According to HSE06, tetragonal trinickel phosphide has a bulk modulus B$_0$ of 202 GPa. As measured, it has a bulk modulus of 195 GPa (295 K, synchrotron XRD in a diamond anvil cell with neon).
According to vdW-DF2, Be (P63/mmc) has a bulk modulus B$_0$ of 124 GPa. Experiment gives it a bulk modulus of 114 GPa (isotropic).